{"formula": "rhombohedral GaAlAsSb", "sg": "R3m, #160", "xc": "PW91", "volume [Å³/atom]": 26.6}
{"formula": "orthorhombic ScPb2TaO6", "sg": "Pmm2, #25", "xc": "LDA", "remark": "doubtful", "hole mass (harmonic mean over directions) [m_e]": 0.695}
{"formula": "tetragonal Na4SnS4", "sg": "P-421c, #114", "case": "uniaxially strained by +1% along [110]", "xc": "HSE06@PBE", "computed smallest direct gap [eV]": 3.043}
{"formula": "hexagonal close-packed Re", "case": "+1.5% biaxial strain parallel to (0001), zero out-of-plane strain", "xc": "PET-OMAD-S (machine-learned potential)", "energy relative to the unstrained cell [meV/atom]": 16.23, "mean in-plane stress, positive in tension [GPa]": 11.63}
{"formula": "Hf2ZrRuN4", "sg": "Pmmm", "xc": "PBE", "energy of formation [eV/atom]": -1.20}
{"formula": "alpha-CsCl", "sg": "Pm-3m, #221", "xc": "PBE", "volume [Å³/atom]": 37.3, "measured": "volume 35.04 Å³/atom (diffraction)"}
{"formula": "rhombohedral Al2NP", "sg": "R3m, #160", "xc": "r2SCAN+rVV10", "lowest optical phonon at the zone centre (negative if imaginary) [cm⁻¹]": 157.8}
{"formula": "orthorhombic FeNi7", "sg": "Cmmm, #65", "case": "uniaxially strained by +2.4% along [001]", "xc": "EAM (force field)", "volume [Å³/atom]": 11.1}
{"formula": "trigonal MgZnO2", "sg": "P3m1, #156", "xc": "PBE", "computed band gap [eV]": 1.42, "measured": "Mg0.5Zn0.5O (alloy): band gap 4.5 eV (film)"}
{"formula": "Mn3Ge", "sg": "P63/mmc", "xc": "MACE-MPA-0 (machine-learned potential)", "volume [Å³/atom]": 11.9}
{"formula": "rhombohedral Os4GeSi3", "sg": "R3, #146", "xc": "LDA", "mean electron mass [m_e]": 1.73}
{"formula": "tetragonal CuAu2Sb2", "sg": "I4/mmm, #139", "case": "in the unit cell of LiAu2Sb2", "xc": "PBEsol", "density of states within about 0.2 eV of the Fermi level [states/eV per atom]": 0.452}
{"formula": "MnFe2Co2Ni7", "sg": "P-4m2", "xc": "LDA", "net moment [μB/atom]": 1.25}
{"formula": "rhombohedral Ni3TeO6", "sg": "R3, #146", "xc": "PBE", "remark": "not the ground state; doubtful: it includes the strain energy of another functional's geometry", "energy of formation [eV/atom]": -0.67, "measured": "formation enthalpy -1265 kJ/mol, or -1.311 eV/atom (powder, 298 K, transpiration vapour pressure)"}
{"formula": "tetragonal TeI2", "sg": "P42/mnm, #136", "xc": "PBE+D3(BJ)", "computed smallest direct gap [eV]": 0.721}
{"formula": "A15 V3Ga", "sg": "Pm-3n", "xc": "PBE", "remark": "doubtful", "net moment [μB/atom]": 0.00}
{"formula": "α′-Ag3In", "xc": "PBEsol", "volume [Å³/atom]": 17.7, "measured": "volume 17.79 Å³/atom (diffraction)"}
{"formula": "monoclinic Hg6SeTe5", "sg": "Cm, #8", "xc": "PET-MAD-S 1.6 (machine-learned potential)", "volume [Å³/atom]": 34.6}
{"formula": "trigonal ScInGa2O6", "sg": "P-3m1, #164", "case": "-1% isotropic strain within the (10-10) plane", "xc": "PBE", "computed smallest direct gap [eV]": 2.456}
{"formula": "hexagonal TiZrGe2", "sg": "P-6m2, #187", "xc": "PBEsol", "bulk modulus [GPa]": 121}
{"formula": "anticotunnite Rb2S", "xc": "PBEsol", "energy relative to the Fm-3m structure [meV/atom]": 18.72}
{"formula": "orthorhombic AuAlTi2O6", "sg": "Pmm2, #25", "xc": "LAK", "remark": "doubtful", "hole mass (harmonic mean over directions) [m_e]": 7.274}
{"formula": "InGaN2", "sg": "P3m1", "case": "-1% uniaxial strain along [0001]", "xc": "PBEsol", "energy relative to the unstrained cell [meV/atom]": 1.195, "uniaxial stress, positive in tension [GPa]": -2.510}
{"formula": "rhombohedral TiSi3O8", "sg": "R-3m, #166", "case": "-1.5% isotropic strain within the (11-20) plane", "xc": "LDA", "hole mass (harmonic mean over directions) [m_e]": 1.450}
{"formula": "hexagonal Cd3PAs", "sg": "P-6m2, #187", "xc": "PBE+D3", "volume [Å³/atom]": 25.9}
{"formula": "RuNiCo2", "sg": "P4/mmm", "case": "at 6 GPa", "xc": "vdW-DF", "net moment [μB/atom]": 1.02}
{"formula": "orthorhombic Mg3Hf2O7", "sg": "Cmc21, #36", "case": "+4.5% biaxial strain parallel to (001), zero out-of-plane strain", "xc": "vdW-DF-C09", "hole mass (harmonic mean over directions) [m_e]": 0.896}
{"formula": "rhombohedral Zn5S2Se2Te", "sg": "R3m, #160", "xc": "RPBE", "energy of formation [eV/atom]": -0.59}
{"formula": "Sn2PbSi", "sg": "R3m", "xc": "PET-OMAD-S (machine-learned potential)", "shear modulus (Hill average) [GPa]": 18.63, "Young's modulus (Hill average) [GPa]": 48.66, "elastic constant C11 [GPa]": 68.90, "elastic constant C12 [GPa]": 28.61, "elastic constant C13 [GPa]": 26.28, "elastic constant C33 [GPa]": 76.36}
{"formula": "Ru3PtPdNi", "sg": "Pmm2", "xc": "PBE", "lattice constant a [Å]": 2.692, "lattice constant b [Å]": 3.858, "lattice constant c [Å]": 8.026, "density [g/cm³]": 13.22, "mean distance to the nearest neighbour [Å]": 2.568, "shortest distance from Pd to its first shell of neighbours [Å]": 2.607}
{"formula": "HfNb5N6", "sg": "P-6m2", "xc": "LDA (VWN)", "density of states within about 0.4 eV of the Fermi level [states/eV per atom]": 0.238}
{"formula": "cubic Mg3ZnSe4", "sg": "Pm-3m, #221", "xc": "PBE", "remark": "doubtful", "density of states within about 0.2 eV of the Fermi level [states/eV per atom]": 0.053}